crystal; symmetry; method; remark; calculated band gap Eg [eV]; observed
Sr4Mg3Ga5; P63/mmc; r2SCAN+rVV10; -; 0.00; -
AgVOF4; P21/c; G0W0 with spin-orbit coupling; -; 3.59; -
LaGaOSe2; Pca21; DD-r2SCANH with spin-orbit coupling; -; 2.84; -
In2SnSe; I-42d; HSE06; -; 0.13; -
Zn2Te3O8; C2/c; r2SCAN+rVV10; -; 3.72; band gap 3.75 eV (single crystal, optical absorption)
2H-CdI2; -; HSE06; -; 3.28; band gap 3.48 eV (an indirect gap, at 77 K, by optical absorption, on a single crystal)
NaCr3O8; C2/m; HSE06; -; 3.25; -
hexagonal ErGaO3; -; HSE06; 4f levels left out; 4.73; -